Computed values

Cs2H2SSe (space group P-1), P-1 order with 0% unlike pairs; r2SCAN (remark: doubtful: a label or description may not fit the structure that was computed); ΔHf -0.89 eV atom⁻¹
Y2Ir6B (space group Fm-3m), +2% biaxial strain in the (001) plane; HSE06; calculated VBM–CBM gap 0.00 eV
ZnCu2SiTe3S (space group Pc); MACE-MPA-0 (machine-learned potential); ΔHf -0.27 eV atom⁻¹
CuHg2InS4 (space group Cm), -1.2% biaxial strain in the (100) plane; PBEsol; E_strain 2.252 meV atom⁻¹; half-trace of the in-plane stress tensor (compression negative) -1.224 GPa
MgSc2Fe (space group P4/mmm), +1% biaxial strain in the (001) plane; r2SCAN; a 3.184 Å; lattice parameter c 7.679 Å; volumetric mass density 3.628 g/cm^3; mean nearest-neighbour distance 2.814 Å; d_min(Sc–first shell) 2.690 Å; longest Sc bond length in the first coordination shell 3.267 Å
Cr2Ni2AgAu3 (space group Fmmm); r2SCAN; total magnetic moment per atom 1.06 μB/atom
Hf3Pd2In3 (space group P-62m); PET-MAD-S 1.6 (machine-learned potential) (remark: without LO-TO splitting); highest optical phonon frequency at Γ 172 cm⁻¹
Sc3MoN4 (space group P2/c); PET-OMat-S (machine-learned potential); frequency of the lowest Γ-point optical mode (negative values denote imaginary frequencies) 38.23 cm⁻¹
Fe2Co3Pd4 (space group C2/m); EAM (force field); frequency of the lowest Γ-point optical mode (negative values denote imaginary frequencies) 83.68 cm⁻¹
SnMoTe4 (space group Cm); r2SCAN+rVV10; volumetric mass density 7.009 g/cm^3; mean nearest-neighbour distance 2.772 Å; a 13.04 Å; lattice parameter b 3.713 Å; lattice parameter c 7.268 Å; lattice angle β of the conventional cell 102.5 deg
In2SbAs (space group P-4m2), +1% uniaxial strain along [110]; PBEsol+D3(BJ); calculated VBM–CBM gap 0.00 eV; vs measured: InAs0.50Sb0.50 (alloy, zinc blende, F-43m): band gap = 0.11 eV (film, 5 K, magneto-infrared transmission)
Mn2GeBr6 (space group P-31m); rev-vdW-DF2 (remark: doubtful); directionally averaged hole effective mass (harmonic mean) 1.070 m_e